| crystal | space group | case | observed | functional | remark | net magnetic moment μ [μB per atom] |
|---|---|---|---|---|---|---|
| Mn2NiSn | P4/mmm | - | Mn2NiSn (alloy, Fm-3m): saturation moment per atom 0.7 μB (3 K, SQUID M(H) extrapolated from 7 T to zero field) | PBEsol | - | 1.4 |
| tetragonal NiLaO2 | P4/mmm | pressure: 15 GPa | - | r²SCAN | - | 0.2 |
| hcp nickel | P63/mmc | - | Ni (Fm-3m): saturation moment per atom 0.616 μB (extrapolated to 0 K) | WC | - | 0.6 |
| tetragonal V2FeSi2 | P4/mbm | - | - | PBEsol | - | 0.3 |
| trigonal WVS3Se | P3m1 | pressure: 6 GPa | - | r2SCAN+D3(BJ) | - | 0.1 |
| trigonal BiMnKCl6 | P312 | - | - | TASK | - | 0.6 |
| tetragonal Co2GdGe2 | I4/mmm | +3% [001]/[100] shear strain | - | PBEsol+U | - | 0.0 |
| monoclinic Pt7Cr3 | C2/m | - | Cr0.3Pt0.7 (phase not stated): saturation moment per atom 0.52 μB (20 K, ordered alloy) | HSE06 | - | 1.0 |
| tetragonal Al4Ni3Co | P4/mmm | - | - | r2SCAN+SOC | - | 0.2 |
| Rb2CoF6 | Fm-3m | -3.6% uniaxial strain along [001] | - | AM05 | - | 0.1 |
| hexagonal cesium nickel fluoride | - | magnetic ordering: ferromagnetic | CsNiF3 (phase not stated): saturation moment per atom 0.12 μB (4.2 K, not the form ordering near 2.7 K) | PBEsol+SOC | - | 0.4 |
| CrCo2PdN | P4/mmm | - | - | r²SCAN | - | 1.3 |
| hexagonal NiRhCo4 | P-6m2 | - | - | HSEsol | - | 1.6 |
| rhombohedral Cr2FeScO6 | R3 | - | - | r²SCAN | not the ground state | 1.1 |
| rhombohedral Ni3Y | R-3m | - | saturation moment per atom 0.04 μB | PBEsol | - | 0.0 |
| HfVSe3Te | P3m1 | - | - | rVV10+SOC | - | 0.2 |
| tetragonal Ni3Fe | I4/mmm | - | Fe0.25Ni0.75 (Pm-3m): saturation moment per atom 1.22 μB (single crystal, 300 K, atomically ordered, volume magnetization) | PBEsol+SOC | - | 1.1 |
| rhombohedral bismuth ferrite | R3c | biaxial ε∥ = -2%, (11-20) plane | BiFeO3 (perovskite): saturation moment per atom 0.01 μB (in a saturating field, 5 K, weak ferromagnetism of canted antiferromagnet, epitaxial film, SQUID magnetometry) | mTASK | - | 0.0 |
| LiLa2FeO6 | R-3 | +1.5% uniaxial strain along [0001], other dimensions held | - | WC | not the ground state | 0.3 |
| cubic FeMn | Pm-3m | - | - | r²SCAN | - | 3.2 |
| tetragonal Sc2Gd2O | P4/mmm | pressure: 8 GPa | - | PBEsol+SOC | - | 2.8 |
| Y3Co7Ir2 | R-3m | - | - | PBEsol | - | 0.5 |
| BiTl2FeO6 | P1 | spins up-up-down | - | PBEsol | - | 0.2 |
| orthorhombic NiFe7 | Pmmm | - | - | PBEsol | - | 2.1 |